1. CuLi3SiSe4 (P-43m, No. 215): HSE06 theoretical least direct gap 0.54 eV, density 3.97 g/cm³, energy above competing phases 223 meV/atom
2. RhCoF6 (P-1, No. 2): r²SCAN+U largest atomic moment 2.71 μB, magnetisation 0.48 T
3. Cu3Ag2AuSi (R-3m): r²SCAN density 10.21 g/cm³, cohesive energy 3.56 eV/atom, states at Fermi level 0.28 per eV per atom
4. double perovskite ScNaCs2F6: r²SCAN formation energy -3.60 eV/atom
5. NiMnLaSi2 (I-4m2, No. 119): r²SCAN theoretical band gap 0.00 eV
6. Fe2VB2 (Pmmn, No. 59): PBE largest atomic moment 2.48 μB, magnetisation 1.15 T, size of the spin polarisation at Fermi level 1 %, lead of parallel spins over the best other order 0.0 meV per magnetic atom
7. UScBa2O6 (Fm-3m, No. 225): r²SCAN (remark: the magnetic order is undecided) net magnetic moment 0.10 μB/atom
8. Ba3Bi2TeO9 (P-3m1): HSE06 theoretical band gap 2.99 eV
9. IrRhTi6 (Pm-3, No. 200): PBE net magnetic moment 0.00 μB/atom
10. TlICl4 (C2/c): r²SCAN formation energy -0.63 eV/atom
11. VMn2N4 (Fd-3m, No. 227): r²SCAN volume 9.8 Å³/atom
12. tetragonal YOF (P4/nmm): PBE0 formation energy -4.05 eV/atom; vs experimental value: YOF (R-3m): formation enthalpy -1235 kJ/mol (powder, 298 K, oxide melt drop solution calorimetry)
13. cubic BAs (F-43m, No. 216): diffusion Monte Carlo on cohesion (with LDA's fixed nodes) cohesive energy by diffusion Monte Carlo 4.64 eV per atom
14. Tc2OsCrSr4O12 (P21, No. 4): r²SCAN formation energy -2.43 eV/atom
15. K2PdF6 (P-3m1): r²SCAN+rVV10 shear modulus 20 GPa, Young's modulus 50 GPa
16. KSr2Cl5 (I4/mcm): HSE06 theoretical band gap 6.65 eV
17. AgLiC2 (P-6m2, No. 187): r²SCAN theoretical band gap 1.52 eV
18. Li3OF (Cmcm): r²SCAN volume 8.2 Å³/atom
19. YNi2 (P6/mmm): r²SCAN volume 17.1 Å³/atom; vs experimental value: YNi2 (Fd-3m): volume 15.04 Å³/atom (diffraction)
20. LiIO3 (P63, No. 173): HSE06 theoretical least direct gap 5.27 eV
21. Li2MnTeO6 (P-31c): r²SCAN+U theoretical least direct gap 3.28 eV
22. Cu5LuS4 (P2/c, No. 13): PBE volume 16.9 Å³/atom
23. ScBa3S4Br (I4/mcm, No. 140): PBE formation energy -2.07 eV/atom
24. PbBiF5 (P4/nmm): HSE06 theoretical least direct gap 6.50 eV
25. NbRb2Cl6 (I4/mmm, No. 139): r²SCAN formation energy -1.94 eV/atom; vs experimental value: NbRb2Cl6 (Fm-3m): formation enthalpy -1619 kJ/mol
26. CoFeP3Se (P-1, No. 2): HSE06 theoretical least direct gap 1.03 eV
27. GdRhPb (P-62m): r²SCAN bulk modulus 104 GPa
28. ReCoO4 (Cmmm, No. 65): r²SCAN volume 10.4 Å³/atom
29. Hg3AuAs2Cl (R-3m, No. 166): r²SCAN+rVV10 formation energy -0.14 eV/atom
30. CdBeSiO4 (I-4): r²SCAN volume 11.5 Å³/atom
31. r-Al2Ti: r²SCAN formation energy -0.47 eV/atom
32. CuCsSe3 (P-1, No. 2): r²SCAN volume 30.2 Å³/atom